the study of doping limits (r2SCAN, against HSE06's band edges) gives CuLa3S7Sn in P63, #173 a n-type doping limit below the conduction-band bottom of 0.79 eV, a p-type doping limit above the valence-band top of 0.21 eV and a higher doping limit of 0.79 eV. HSE06 predicts that Cu3Se2Te2V in Cmm2, #35 has a calculated band gap of 1.21 eV. PBE0 gives Ca3O7Ti2 in Cmc21, #36 a calculated least direct gap of 4.92 eV, a density of 3.83 g/cm³ and an energy above competing phases of 24 meV/atom. When it is measured, the band gap is 3.94 eV (single crystal, 300 K, optical absorption) and the density is 3.75 g/cm³ (annealed at 1200 C). r2SCAN gives Au8Ga in Immm, #71 a magnetic moment of 0.00 μB per atom. r2SCAN gives Ag16Ge8Hg7O32Rh in P1, #1 (remark: the magnetic order is undecided) a largest atomic moment of 0.67 μB, a magnetisation of 0.01 T and a lead of parallel spins over the best other order of -1 meV per magnetic atom. r2SCAN gives a (11-20)-oriented surface of AgGa2Sc3 in P-3m1, #164 a surface energy of 1.28 J/m². HSE06 gives In6O12Re in R-3, #148 a volume of 12.2 Å³ per atom. Slack's formula on r2SCAN's elastic constants gives sanmartinite (zinc tungstate) a lattice thermal conductivity at 300 K by Slack's formula of 3.2 W/(m K). Experiment gives ZnWO4 (P2/c) a thermal conductivity of 4.76 W/(m K) (along a, 300 K, steady-state longitudinal heat flow).